When Pt in Fm-3m is calculated with PBE, the average volume per atom is 15.6 Å^3/atom. In experiments on Pt (Fm-3m), the volume is 15.09 Å³/atom (diffraction). When V$_3$Ta$_2$C$_5$ in P$\bar{6}$m2, no. 187 is calculated with SevenNet-l3i5 (machine-learned potential), the average volume per atom is 10.1 Å^3/atom. When ordered ZnS$_{0.6}$Se$_{0.4}$ in Cm, no. 8 is calculated with PBEsol, the average volume per atom is 20.5 Å^3/atom. We ran PBEsol on K3CoF6 in Fm-3m (+1.5% biaxial strain in the (001) plane) and found that its average volume per atom is 17.0 Å^3/atom. We ran PBEsol on Zr2GeSiO8 in I-4 (-1% biaxial strain in the (001) plane) and found that its average volume per atom is 10.0 Å^3/atom. When NbSiO$_4$ in P2, no. 3 is calculated with MACE-MPA-0 (machine-learned potential), the average volume per atom is 18.3 Å^3/atom. When NiIrGe$_2$ in Pmc2$_1$, no. 26 is calculated with PET-OMat-S (machine-learned potential), the average volume per atom is 14.8 Å^3/atom. We ran PET-OMAD-S (machine-learned potential) on ordered Ga$_{0.25}$Al$_{0.75}$As in Cm, no. 8 (Cm order with 46% unlike pairs) and found that its average volume per atom is 22.9 Å^3/atom. We ran PBE on WZrO$_5$ in I4mm, no. 107 and found that its average volume per atom is 19.9 Å^3/atom. When AgNaO in I4/mmm, no. 139 (started as I4/mmm) is calculated with r2SCAN, the average volume per atom is 17.0 Å^3/atom. In the lab, it shows a volume of 17.43 Å³/atom (diffraction). When PtWGe in P$\bar{6}$2m, no. 189 is calculated with PBE, the average volume per atom is 15.7 Å^3/atom. When AlGa$_3$TlP$_5$ in R3m, no. 160 is calculated with r2SCAN, the average volume per atom is 21.6 Å^3/atom.